DFT results

Crystal; Symmetry; Case; Functional; Remark; Result; experimental value
TaNb3C4; Pm-3m; -; PBEsol; -; cell volume per atom 11 A^3/atom; -
Sc6SnGeN; F-43m; -; HSE06; -; density of states N(E) averaged over approximately EF ± 0.4 eV 0.785 states/eV per atom; -
TiNb2Mo4Al; R-3m; (10-10) surface, 6.5 Å film; r2SCAN+SOC; -; electron work function 4.0 eV; -
VOF3; P21/c; sheet, 2 layers; HSE06+D3(BJ); -; EA 5.9 eV; -
CoSeBr; C2/m; sheet, 1 layer; r2SCAN+rVV10; -; ΔHf -0.5 eV atom⁻¹; -
Na2PbMnCl6; R3; Sb substituting for Mn, 1 in 4; r2SCAN+rVV10; -; "net spin magnetic moment per cell 16 μB; maximum spin magnetic moment on a single atom 4.562 μB"; -
BiPd₂Ca₂; -; (100)-oriented film, thickness ≈ 8 Å, indices referred to the ordered cell; PBEsol; -; "unit-cell edge length a 3.713 Å; b-axis lattice constant 7.757 Å; average distance from each atom to its closest neighbor 2.849 Å; out-of-plane distance between the outermost atoms 6.212 Å"; -
Ga₂Ni₉Mo; No. 123; neutral vacancy on the Ga sublattice, 48-site supercell, all Δμ = 0 relative to the elemental phases; PBEsol; -; E_f 3.2 eV; -
Pt4Cu2Al9; P-1; Mn substituting for Cu, 1 in 4; PBEsol; -; substitutional energy 0.0 eV; -
CoMo₆Ti; No. 12; neutral vacancy on the Mo sublattice (next to 1 Co, 10 Mo and 3 Ti), 24-site supercell, all Δμ = 0 relative to the elemental phases; PET-OMat-S (machine-learned potential); -; E_f 3.1 eV; -
BaSr2Zn; P4/mmm; (110) surface, 8.4 Å film; r2SCAN+SOC; -; electron work function 2.5 eV; -
TiCeGe; No. 139; -; HSE06; -; calculated band gap 0.0 eV; TiCeGe (P4/nmm): band gap = 0 eV (a metal, no gap)
Mg2Hg5Te7; Cm; -; LAK; -; calculated energy separation between the highest filled and lowest empty states 0.000 eV; -
In₄TaTi₅ (101); No. 123; thickness t = 11.7 Å; PBEsol; -; electron work function 3.9 eV; -
CaSr₂Ba₃ (100); No. 65; thickness t = 13.3 Å; optB88-vdW; -; electron work function 2.4 eV; -
β-Pt₃Nb; -; substitutional Sn on the Pt site (site 3 of 4), substitution level 1/24; SOGGA; -; density of states N(E) averaged over approximately EF ± 0.4 eV 0.531 states/eV per atom; -
La₅Si₂Te; No. 69; -; HSE06; -; density of states N(E) averaged over approximately EF ± 0.4 eV 0.991 states/eV per atom; -
PtRh₄Ta₅ (101); No. 123; thickness t = 5.6 Å; r²SCAN; -; "average distance from each atom to its closest neighbor 2.652 Å; slab thickness between the outermost nuclei 5.204 Å; shortest interatomic distance 2.605 Å"; -
Cu₄Co₃ (100); No. 107; thickness t = 3.7 Å; PBEsol; -; γ_surf 2.3 J/m^2; -
W3Mo3Al2; R32; -; PET-MAD-S 1.6 (machine-learned potential); -; cell volume per atom 15 A^3/atom; -
hexagonal WSi₂; -; substitutional Cu on the Si site, substitution level 1/18; r2SCAN+rVV10; doubtful: it includes the strain energy of another functional's geometry; substitutional energy 0.1 eV; -
Sn₂Ge₃Si₇; No. 6; neutral Ge on the Si site (site 4 of 7), 24-site supercell, all Δμ = 0 relative to the elemental phases; HSE06; doubtful: it includes the strain energy of another functional's geometry; E_f -0.1 eV; -
Al₅Ga₂P₄As₃; No. 160; substitutional Si on the P site (site 3 of 4), substitution level 1/16; PBEsol; doubtful: the moment doesn't fit the electron count, so bands are partly filled on this k-mesh; "calculated width of the largest electronic gap close to EF 0.909 eV; calculated energy separation between the highest filled and lowest empty states 0.000 eV"; -
IrCo; Pnma; (001) surface, 10.3 Å film; HSE06; doubtful; electron work function 4.6 eV; -
Ca₄AsBiO; No. 107; substitutional N on the O site, substitution level 1/5; HSE06; -; "calculated width of the largest electronic gap close to EF 1.667 eV; calculated energy separation between the highest filled and lowest empty states 0.000 eV"; -
TiZr₂HfN₄ (110); No. 99; thickness t = 6.7 Å; HSE06; -; electron work function 2.1 eV; -
Pb2FeBiO6; C2/m; (010) surface, 8.5 Å film; r²SCAN; not the ground state; EA 4.9 eV; -
HfPt2S6; R-3; sheet, 2 layers; vdW-DF3-opt1; -; IP 6.2 eV; -
HfMgO₃; No. 148; -; WC; -; calculated band gap 5.0 eV; -
BiCuBaTe₃ (010); No. 11; thickness t = 4.4 Å; PBEsol; -; IP 4.4 eV; -
Sc₄C₂F₃; No. 164; -; SevenNet-l3i5 (machine-learned potential); doubtful: it includes the strain energy of another functional's geometry; ΔHf -2.1 eV atom⁻¹; -
Sr2HfAlO6; Fm-3m; Zr substituting for Sr, 1 in 8; PET-OMat-S (machine-learned potential); -; substitutional energy -3.6 eV; -